Computed values

| Crystal | Symmetry | Case | Method | Remark | Result | expt. |
|---|---|---|---|---|---|---|
| Ag-Cu-Al compound AgCuAl2 | P3m1, No. 156 | point defect In_{Al} (next to 3 Ag and 9 Al), 1/18 substitution | DFT-r2SCAN | - | substitutional energy 0.73 eV | - |
| BiSb3Se2Te4 | Pm, No. 6 | - | PET-OMAD-S+D3(BJ) (machine-learned potential) | - | K0 47 GPa | - |
| Sn6S2SeTe3 | C2/m, No. 12 | (010) surface plane, 12.9 Å slab | HISS | - | calculated VBM–CBM gap 1.12 eV | - |
| YScAgCu | P4mm | neutral Sc vacancy, 32-atom cell, from the pure elements | DFT-r2SCAN | - | defect formation enthalpy ΔHf 1.38 eV | - |
| 2H-GaP | - | point defect Re_{Ga}, 12.5% Re substitution | DFT-HSE06 | - | calculated largest energy gap near the Fermi level 0.513 eV; calculated gap between the highest occupied and lowest unoccupied levels 0.513 eV | GaP (wurtzite, P63mc): band gap = 2.13 eV (nanostructure, 4 K) |
| ferruccite (NaBF4) | - | (100) surface plane, 6.8 Å slab | DFT-r2SCAN | - | E_surf 0.16 J m-2 | - |
| hafnium tin platinum sulfide (HfSn2PtS8) | P3m1, No. 156 | point defect Br_{S} (site 6 of 8), 1/24 substitution | r²SCAN+rVV10 | - | a-axis lattice constant 3.634 Å; lattice parameter c 23.34 Å; average nearest-neighbor distance at the 3-coordinate dopant site 2.851 Å; relative change in volume per atom 1.194 % | - |
| Mg-Pd-Sn compound Mg8Pd2Sn3 | Cmmm, No. 65 | (100) surface plane, 8.7 Å slab | DFT-r2SCAN | - | E_surf 0.54 J m-2 | - |
| magnesium lanthanum phosphide (MgLa2P2) | - | slab cut parallel to the (100) plane, ~12 Å thick, indexed on the ordered crystal's axes | DFT-HSE06 | - | electronic density of states near the Fermi level (within about 0.2 eV) 0.325 states/eV per atom | - |
| CoCu8 | I4/mmm | (001) surface, 5.3 Å film | DFT-PBEsol | - | E_surf 1.94 J m-2 | - |
| Cd2HgTe3 | Cc | (010) surface, 6.9 Å film | DFT-HSE06 | - | calculated min. direct gap 1.950 eV | - |
| magnesium zinc oxide (Mg2ZnO3) | I4/mmm, No. 139 | point defect P_{O} (next to 2 Mg and 4 Zn), 1/15 substitution | PBEsol0 | doubtful | total spin magnetic moment of the cell 0.000 Bohr magnetons; maximum local spin moment 0.001 Bohr magnetons | - |
| strontium chromium fluoride (SrCrF5) | C2/c, No. 15 | point defect Cl_{F} (site 3 of 3), 1/20 substitution | DFT-PBEsol | - | substitutional energy 2.29 eV | - |
| Ta-Cu-Al compound TaCu2Al | P4mm, No. 99 | (110) surface plane, 6.0 Å slab | WC | - | electronic density of states near the Fermi level (within about 0.2 eV) 0.632 states/eV per atom | - |
| Mg2RhSi | P63/mmc | (10-10) surface, 10.8 Å film | DFT-HSE06 | - | calculated VBM–CBM gap 0.00 eV | - |
| sodium calcium lanthanum fluoride (NaCaLaF6) | P3, No. 143 | point defect Y_{La}, 1/6 substitution | DD-r²SCANH | - | calculated largest energy gap near the Fermi level 12.82 eV; calculated gap between the highest occupied and lowest unoccupied levels 12.82 eV | - |
| HfWTi2O8 | Cmmm | (010) surface, 10.0 Å film | DFT-PBEsol | - | electronic density of states near the Fermi level (within about 0.2 eV) 0.640 states/eV per atom | - |
| cesium gold fluoride (CsAuF6) | R-3m, No. 166 | - | vdW-DF3-opt1 | doubtful: it includes the strain energy of another functional's geometry | formation energy from the elements -1.60 eV/atom | - |
| Sc2HfPd3Ge3 | Amm2 | (010) surface, 17.4 Å film | rev-vdW-DF2 | - | work function 3.69 eV | - |
| tantalum chromium molybdenum carbide (TaCrMo4C4) | P2/m, No. 10 | - | MACE-MPA-0 (machine-learned potential) | - | transverse acoustic velocity vT in polycrystalline form 3.502 km s⁻¹; Debye temperature from elastic constants 518.1 K | - |
| TiMoAl2 | Imm2 | (010) surface, 12.6 Å film | HSEsol | - | calculated VBM–CBM gap 0.00 eV | - |
| YPSe4 | P-1, No. 2 | 2D sheet, 1-layer | r²SCAN+D3(BJ)-ATM | - | formation energy from the elements -0.95 eV/atom | - |
| cubic PdSe2 | - | point defect Cd_{Pd}, 1/8 substitution | r²SCAN+SOC | - | substitutional energy -0.19 eV | - |
| Ba-Ag-Zn compound Ba5AgZn4 | P4/mmm, No. 123 | (110) surface plane, 11.3 Å slab | optB88-vdW | doubtful: it includes the strain energy of another functional's geometry | E_surf 0.74 J m-2 | - |